Simulation summary

- Na2LiInI4 in I4/mmm, #139: DFT-HSE06 ρ 3.959 g/cc, mean nearest-neighbour (NN) spacing 3.088 Å, a-axis lattice constant 6.661 Å, unit-cell edge length c 12.77 Å, average of the 6 shortest interatomic distances from the In site 3.392 Å
- 2H-SiC in P63mc, #186, +0.8% strain applied along the [1-100] axis: DFT-r2SCAN average Poisson strain -0.100 %
- TiCr2CN2 in P3m1, #156: r2SCAN+rVV10 (remark: doubtful: the cells may be in different spin or electronic states, so their differences needn't come from the stated change) electronic DOS in a window of about ±0.2 eV centered on the Fermi energy 0.405 states/eV per atom
- MgTe in P3m1: PET-MAD-S 1.6 (machine-learned potential) volume 33.8 Å³/atom; vs observed: MgTe (P63mc): volume = 32.42 Å³/atom (diffraction)